ordered In0.5Ga0.5Se0.5Te0.5 (P-6m2); MACE-MPA-0+D3(BJ) (machine-learned potential); volume 29 Å³/atom
ordered CdSn0.5Ge0.5PAs (C2); DFT (r2SCAN); volume 25 Å³/atom
CsCl-type lanthanum monoantimonide (Pm-3m); SCAN+rVV10; volume 31 Å³/atom; vs expt.: LaSb (Fm-3m): volume 33.93 Å³/atom (diffraction)
C6H11NS5 (P1); rVV10; volume 12 Å³/atom
Zr3Pd2Ni2Bi2As2 (Pm); DFT (r2SCAN); volume 19 Å³/atom
magnetite (ferrosoferric oxide), +2% strain applied along the [110] axis; DFT (r2SCAN); volume 10 Å³/atom; vs expt.: unstrained Fe3O4 (Fd-3m): volume 10.56 Å³/atom (diffraction)
Mn2W7 (P-3m1); DFT (PBEsol); volume 15 Å³/atom
cubic perovskite F3NiTl (Pm-3m); DFT (PBEsol); volume 13 Å³/atom
Se4SiY5 (I4/m); r2SCAN+D3(BJ)-ATM; volume 24 Å³/atom
Cr2InMo3V6 (Immm), P = 9 GPa; DFT (PBEsol); volume 13 Å³/atom
C7H13Cl2N (P212121), P = 1 GPa; HSE06+D3(BJ) (remark: doubtful: the cell isn't fully relaxed); volume 9 Å³/atom; vs expt.: C7H13Cl2N (P212121) at ambient pressure: volume 9.96 Å³/atom (293 K, diffraction)
ordered K2Na0.5Li0.5BP2 (Cm), P = 2 GPa; DFT (PBEsol); volume 23 Å³/atom
antimony(III) sulfide (P21/m); r2SCAN+D4; volume 25 Å³/atom; vs expt.: Sb2S3 (Pnma): volume 24.37 Å³/atom (diffraction)
Ru2TaZr (P4/mmm), +2.4% strain applied along the [100] axis; DFT (PBEsol); volume 16 Å³/atom
CdMg2Se4Sn (Pmm2); SevenNet-l3i5 (machine-learned potential); volume 23 Å³/atom
C2NbV2 (R-3m); DFT (PBEsol); volume 11 Å³/atom